Calculated properties

Within BLYP, a (100) slab of FeCoNi intermetallic in I4mm (3.7 Å thick film) is found to have a DOS within ~0.2 eV of EF of 1.192 states/eV per atom, a near-EF spin polarization of -75.62 % and a largest single-site spin moment (m_max) of 2.925 μB.
Within GGA-PBE, a (110)-oriented B2 CoFe surface (8.0 Å thick film) is found to have a net spin moment of 2.26 Bohr magnetons per atom.
Within PBE+D4, the (11-20) surface of Li2Zn in R3m (5.7 Å film) is found to have a surface energy of 0.59 J m-2.
Within rev-vdW-DF2, a sheet of ScHO2 in Cmc21 (1 layer) is found to have an E_vac − E_VBM of 5.35 eV.
a (11-20)-oriented Al2PSb surface in R3m (8.3 Å thick film) was studied in GGA-PBE, where its E_vac − E_VBM equals 5.13 eV.
A (010) slab of hafnium zirconium nitride (Hf4ZrN5) in Immm (9.0 Å thick film) was studied in optB88-vdW, where its work function equals 2.49 eV.
Within LDA, a (010) slab of tantalum niobium carbide (Ta2NbC3) in Immm (9.0 Å thick film) (remark: doubtful: it includes the strain energy of another functional's geometry) is found to have a surface energy of 2.04 J m-2.
Within CHGNet 0.3.0 (machine-learned potential), nickel is found to have a volume of 10.8 Å^3/atom. Measurements on it find a volume of 10.94 Å³/atom (293 K, diffraction).
The (010) surface of BiVN2F2 in Cmmm (3.8 Å film) was studied in LDA, where its DOS within ~0.2 eV of EF equals 0.710 states/eV per atom, its near-EF spin polarization equals 43.36 % and its largest single-site spin moment (m_max) equals 0.780 μB.
Be4Se3S in P-43m was studied in HSE06@PBE, where its calculated Eg equals 3.45 eV.
Within LDA (VWN), barium strontium bismuth antimonide (BaSrBi5Sb) in P4/mmm (remark: doubtful: it includes the strain energy of another functional's geometry) is found to have an excess enthalpy over a mechanical mixture of P4/mmm BaSrBi6 and P4/mmm BaSrSb6 of -3.180 meV/atom.
Within GFN1-xTB (tight binding), zincblende SiGe is found to have a polycrystalline longitudinal sound velocity of 5.960 km/s, a speed of sound (shear waves, polycrystal) of 3.287 km/s and a Debye temperature (elastic) of 382.7 K.